DFT results

Within r2SCAN meta-GGA, AuRh2La2 (Cmmm, No. 65) is found to have an incompressibility of 79 GPa.
Within HSE06 hybrid DFT, Ru2LaBa3O9 (P63/mmc, No. 194) is found to have a computed bandgap of 1.66 eV.
Within r2SCAN meta-GGA, Ac2Si2S7 (P-1, No. 2) is found to have a magnetic moment per atom of 0.00 μB per atom.
Se8S (1 0 0) (C2, No. 5) was studied in r2SCAN meta-GGA, where its surface energy per unit area equals 0.07 J/m^2.
In experiments on Al2Y (Fd-3m), the band gap is 0 eV (a metal, no gap). Within r2SCAN meta-GGA, Al2Y (I41/amd, No. 141) is found to have a computed bandgap of 0.00 eV.
Within DFT (PBEsol), CuLaSb2 (P4/nmm, No. 129) is found to have a magnetic moment per atom of 0.00 μB per atom.
Within r2SCAN meta-GGA, CaMg15Ge16AsN31 (P1) is found to have a mass density of 4.43 g/cm^3, an energy relative to the most stable decomposition products of 54 meV per atom and a cohesive energy per atom of 4.45 eV/atom.
LaCsTe2 (C2/m, No. 12) was studied in r2SCAN+rVV10, where its computed minimum direct energy gap equals 1.95 eV.
Within r2SCAN meta-GGA, Ga3Cu6Zr17Sc2Si25S4 (Amm2, No. 38) is found to have a magnetic moment per atom of 0.00 μB per atom.
Within r2SCAN meta-GGA, the He interstitial (He_{i}) in V3P (P42/n, No. 86) is found to have a binding energy of a single interstitial He atom of -3.75 eV, an effective volume of one added helium atom of 5.0 Å3 and a change in total magnetization of the cell upon insertion of one He atom of 0.00 μ_B.
Cr4YC4 (1 3 0) (I4/m, No. 87) was studied in r2SCAN meta-GGA (remark: on (130), with the saddle 0.10 eV below the gas), where its Ea(NH3(g) dissociative adsorption, r2SCAN) equals 0.00 eV.
Within r2SCAN meta-GGA, Zr4SnTa2O14 (C2/c) is found to have an average volume per atom of 12.3 A^3/atom.